Simulation summary

vdW-DF-cx gives Mg3IrAu2 (No. 123) an average volume per atom of 16.5 A^3/atom.
HSEsol predicts that NaF2 (C2/m) has a calculated band gap of 2.25 eV.
DD-RSH-CAM predicts that YScAl2N4 (P2/m) has a calculated band gap of 1.99 eV.
DFT (PBEsol) gives MgCaO2 (Pmmn) a Hill-averaged shear modulus GH of 89.39 GPa, a Hill-averaged Young's modulus of 218.9 GPa, a polycrystalline Poisson's ratio ν (Hill average) of 0.225, a polycrystalline P-wave velocity of 8.512 km/s and an aggregate shear-wave velocity VS of 5.074 km/s.
BLYP gives NiIn2 (No. 225) (remark: without LO-TO splitting) a highest optical phonon frequency at Γ of 136 cm^-1.
BEEF-vdW predicts that cubic TiS2 has a min. optical phonon freq. at Γ (imag. as negative) of -85.24 cm^-1.
HISS predicts that CdMnTe2 (Pmm2) (remark: not the ground state) has a calculated band gap of 1.97 eV. Measurements on CdMnTe2 (alloy, F-43m) find a band gap of 2.1 eV (293 K, optical absorption edge).
HSE06 hybrid DFT gives LiNaMoSe4 (I-4) a calculated band gap of 1.75 eV.
r2SCAN meta-GGA gives ordered BeSe0.4Te0.6 (No. 119) (at 3 GPa) (remark: without LO-TO splitting) a highest optical phonon frequency at Γ of 585 cm^-1.
DFT (PBEsol) predicts that GaBP2 (No. 156) ((0001) in-plane biaxial strain of +3%, no out-of-plane cell relaxation) has an energy relative to the unstrained structure of 21.86 meV/atom and a mean in-plane normal stress in the tension-positive convention of 7.056 GPa.
HSE06 hybrid DFT predicts that Rh3In4 (R-3m) (remark: doubtful: it includes the strain energy of another functional's geometry) has a formation enthalpy of -0.60 eV/atom.
MACE-MPA-0+D3(BJ) (machine-learned potential) gives AlAsSiSe (No. 156) (remark: without LO-TO splitting) a highest optical phonon frequency at Γ of 460 cm^-1.